Computed values

Calculations on Sn2SSe3 [P3m1] (at 4.5 GPa) with HSE06 hybrid DFT yield a calculated smallest direct gap of 1.316 eV.
With DFT (PBE), we obtain for beta-silver bismuth selenide ((10-10) in-plane biaxial strain of +1.6%) a volume of 25.6 Å³/atom. In the lab, unstrained AgBiSe2 (R-3m) shows a volume of 24.77 Å³/atom (diffraction).
Calculations on Mg3Cd2Se2Te3 [Cm] with r2SCAN meta-GGA (remark: doubtful) yield a hole mass (harmonic mean over directions) of 0.423 m_e.
Calculations on ZnPbO2 [P4mm] with HSE06@PBE yield a calculated smallest direct gap of 3.185 eV.
Calculations on MoTa2 [P-3m1] with DFT (PBEsol) yield a lowest optical phonon at the zone centre (negative if imaginary) of 122.7 cm⁻¹.
Calculations on a sheet of HfSSe with DFT (PBE) yield an ionization potential of 5.68 eV.
With DFT (PBE), we obtain for titanium orthosilicate [P21] (with the lattice vectors of GeSiO4) an electron effective mass of 4.18 m_e.
Calculations on TaInSe4 [P-6m2] (at a pressure of 1 GPa) with r²SCAN+D3(BJ) yield a volume of 23.0 Å³/atom.